Q: What does hybrid DFT (HSE06) give for beta-CuCNS in R3m, No. 160 (+0.8% uniaxial strain along [11-20])?
A: The volume per atom is 18 Å^3/atom.
When unstrained CuCNS (Pbca) is measured, the volume is 16.53 Å³/atom (diffraction).

Task: estimate the r2SCAN+rVV10 result for Hf₄NiPd₇Zn₄ in P4̄3m, No. 215.
Answer: volume per atom 16 Å^3/atom

Task: estimate the DFT (PBEsol) result for UPdGa in P-62m.
Answer: volume per atom 18 Å^3/atom

Task: estimate the DFT (PBEsol) result for ScIrRh₂ in P4/mmm, No. 123.
Answer: volume per atom 15 Å^3/atom

Q: What does LAK give for Zr₄NiIn in P4/mcc, No. 124 (at 6 GPa)?
A: The volume per atom is 21 Å^3/atom.

Q: What does DFT (PBEsol) give for Ag₂InBiI₆ in R3, No. 146?
A: The volume per atom is 39 Å^3/atom.

Task: estimate the DFT (PBEsol) result for Rh₃Co₁₃ in Cmm2, No. 35 (+1% biaxial strain in the (010) plane).
Answer: volume per atom 11 Å^3/atom

Task: estimate the DFT (r2SCAN) result for Ti₈Ni in I4/mmm, No. 139.
Answer: volume per atom 16 Å^3/atom

Task: estimate the DFT (PBEsol) result for Ta₃NbW₂C₃ in P3m1, No. 156 (P3m1 order with 12% unlike pairs).
Answer: volume per atom 13 Å^3/atom

Task: estimate the PET-OMat-S (machine-learned potential) result for SrRu₂Ga₅ in Immm, No. 71.
Answer: volume per atom 19 Å^3/atom

Task: estimate the TPSS result for D022 NbPd₃ (at 8 GPa).
Answer: volume per atom 15 Å^3/atom
Measurements on NbPd3 (I4/mmm) at ambient pressure find a volume of 14.90 Å³/atom (diffraction).

Q: What does TM give for Nb₃Co₂NiSi₃ in P3m1, No. 156?
A: The volume per atom is 15 Å^3/atom.

Task: estimate the DFT (r2SCAN) result for MnNi₂ in C2/m, No. 12.
Answer: volume per atom 11 Å^3/atom

Q: What does PET-OMAD-S (machine-learned potential) give for post-perovskite magnesium metagermanate in Cmcm, No. 63 (at 8 GPa)?
A: The volume per atom is 9 Å^3/atom.
In experiments on MgGeO3 (C2/c) at ambient pressure, the volume is 10.88 Å³/atom (293 K, diffraction).

Q: What does DFT (r2SCAN) give for Mg3Y3RhCuZn in P-62m?
A: The volume per atom is 22 Å^3/atom.

Task: estimate the PET-OMat-S (machine-learned potential) result for Sc₄CoAg₃ in P4/mmm, No. 123 (+2.4% uniaxial strain along [001]).
Answer: volume per atom 19 Å^3/atom

Q: What does PET-OMAD-S (machine-learned potential) give for NiAs-type NbS in P63/mmc?
A: The volume per atom is 15 Å^3/atom.
In the lab, NbS (P63/mmc) shows a volume of 15.42 Å³/atom (diffraction).

Task: estimate the DFT (PBEsol) result for Fe₃Sn in P6₃/mmc, No. 194.
Answer: volume per atom 13 Å^3/atom
Experiment gives it a volume of 13.98 Å³/atom (diffraction).

Task: estimate the HSE06+D3 result for C₆H₈FNO₂ in P4₁, No. 76.
Answer: volume per atom 8 Å^3/atom
In experiments on it, the volume is 8.45 Å³/atom (150 K, diffraction).

Task: estimate the r2SCAN+D4 result for C₁₁H₁₇NS₃ in P1, No. 1.
Answer: volume per atom 10 Å^3/atom

Q: What does DFT (r2SCAN) give for Al5As4Sb in R-3m?
A: The volume per atom is 19 Å^3/atom.

Q: What does DFT (PBEsol) give for ordered ZnS₀.₅Se₀.₅ in Pm, No. 6?
A: The volume per atom is 21 Å^3/atom.

Q: What does DFT (r2SCAN) give for Sn2Zn5Se2Te5 in R3m?
A: The volume per atom is 31 Å^3/atom.

Task: estimate the DFT (PBEsol) result for CoAl₂TeO₈ in Cmmm, No. 65.
Answer: volume per atom 9 Å^3/atom